Simulation summary

* Ag2Cu7 (space group Immm, orthorhombic): MACE-MPA-0 (machine-learned potential) bulk modulus K 112 GPa
* In5C3N (space group P63mc, hexagonal), +1.5% (10-10) biaxial strain, out-of-plane dimension fixed: r2SCAN nearest-neighbor distance averaged over all atoms 2.214 Å, shortest bond length from In to its first coordination sphere 2.154 Å, longest In bond length in the first coordination shell 2.511 Å
* SiCP2 (space group Pmn21): rev-vdW-DF2 DOS near EF (about ±0.2 eV) 0.093 states/eV per atom
* UCoAl4 (space group P-62m, hexagonal), +1% uniaxial deformation along [0001]: PBEsol cell volume per atom 16 Å³ per atom; vs experiment: unstrained UCoAl4 (P-62m): volume = 16.61 Å³/atom (293 K, diffraction)
* C2H8CaN2O4Te2 (space group P21/c, monoclinic), at 8 gigapascals: rVV10 cell volume per atom 11 Å³ per atom
* CoIn8 (space group P-62m, hexagonal), -1.5% biaxial strain parallel to (0001): r2SCAN calculated VBM–CBM gap 0.0 eV
* akimotoite (MgSiO3) (space group R-3), -3% uniaxial strain along [1-100]: rigid-ion Morse (force field) ΔE vs. the undeformed cell 6.430 meV atom⁻¹, tension-positive uniaxial stress -7.874 GPa
* In5Te6 (space group C2/m): r2SCAN+rVV10+SOC ΔHf -0.4 eV atom⁻¹
* Fe3Si2 (space group R-3m, rhombohedral): HSE06 DOS near EF (about ±0.2 eV) 0.249 states/eV per atom, spin polarisation near the Fermi level -16.17 %, largest on-site spin moment 2.518 Bohr magnetons
* Al4B2N4AsP (space group Cm, monoclinic): PBEsol cell volume per atom 11 Å³ per atom
* Zn2Hg2SSe3 (space group R3m): Stillinger-Weber (force field) bulk modulus K 65 GPa
* TaNb2TiCo8 (space group P3m1, trigonal): AM05 (remark: doubtful: it includes the strain energy of another functional's geometry) ΔHf -0.2 eV atom⁻¹
* Ba3CaAg4Se2Te2F4 (space group I4mm, tetragonal), +1.6% biaxial strain parallel to (001): r2SCAN cell volume per atom 23 Å³ per atom
* Sc6WO12 (space group R-3, rhombohedral), at 1.5 gigapascals: PET-OMat-S+D3(BJ) (machine-learned potential) cell volume per atom 11 Å³ per atom; vs experiment: Sc6WO12 (R-3) at ambient pressure: volume = 11.66 Å³/atom (diffraction)
* Cs2LiInCl6 (space group Fm-3m): PBEsol bulk modulus K 25 GPa
* Ca2LiPt4Ge3 (space group P-4m2, tetragonal): MS-B86bl ΔHf -0.8 eV atom⁻¹
* ordered Mg0.5Cd0.5Te (space group Amm2, orthorhombic): revM11 absorption edge at α = 10 μm⁻¹ 6.556 eV, reflectance at 589 nm 10.87 %, refractive index at a wavelength of 589 nm 1.984, imaginary part of the refractive index at 589 nm 0.000, refractive index at a wavelength of 193 nm 2.643, imaginary part of the refractive index at 193 nm 0.053
* InGa6As7 (space group R3m, rhombohedral), constrained to the InGa6P7 lattice: r2SCAN nearest-neighbor distance averaged over all atoms 2.372 Å, mean distance d_avg of the 4 nearest atoms from the As site 2.390 Å
* Sr2ScAuO6 (space group Fm-3m, cubic), at 3 gigapascals: LDA (remark: doubtful) hole conductivity effective mass (directional harmonic mean) 2.224 m_e
* Ca4ZnTe4S (space group Immm, orthorhombic): PBEsol electron effective mass 0.89 m_e
* CoNiAgAl3 (space group P4mm, tetragonal): HSE06 DOS near EF (about ±0.4 eV) 0.243 states/eV per atom, spin polarisation near the Fermi level -7.25 %, largest on-site spin moment 1.124 Bohr magnetons
* ordered MgSb0.5As1.5 (space group Cmc21, orthorhombic): evGW@r2SCAN calculated VBM–CBM gap 1.3 eV
* Kr (space group Fm-3m, cubic), at 8 gigapascals: HSE06+BSE index of refraction at 589 nm (excitons included) 1.762; vs experiment: Kr (solid, Fm-3m) at ambient pressure: refractive index = 1.367 (at 589 nm, 67 K)
* TiCoP (space group F-43m): PBEsol density 5.848 g/cm^3, nearest-neighbor distance averaged over all atoms 2.333 Å, cell parameter a 5.389 Å, mean distance d_avg of the 4 nearest atoms from the P site 2.333 Å
* Pt4SeS5Te2 (space group P1): rVV10 DOS near EF (about ±0.4 eV) 0.272 states/eV per atom
* CaMn2C2 (space group Fddd, orthorhombic), (010)-layered antiferromagnetic order: LDA DOS near EF (about ±0.2 eV) 1.119 states/eV per atom, largest on-site spin moment 0.001 Bohr magnetons
* NpAsS (space group P4/nmm, tetragonal): PBEsol cell volume per atom 19 Å³ per atom
* V8Au (space group I4/mmm, tetragonal), +1% uniaxial deformation along [001]: r2SCAN mean ε_trans -0.331 %
* Pt3Cu2 (space group R-3m, rhombohedral): PET-OMAD-S (machine-learned potential) bulk modulus K 219 GPa
* rock-salt NaCl (space group Fm-3m): PBEsol cell volume per atom 22 Å³ per atom; vs experiment: volume = 22.43 Å³/atom (298 K, diffraction)
* MgTi3Cu4 (space group R-3m, rhombohedral): PBEsol lowest zone-center optical phonon frequency (negative if imaginary) 89.67 cm^-1
* TiTa2Mo (space group Immm, orthorhombic): WC (remark: doubtful: it includes the strain energy of another functional's geometry) ΔHf -0.1 eV atom⁻¹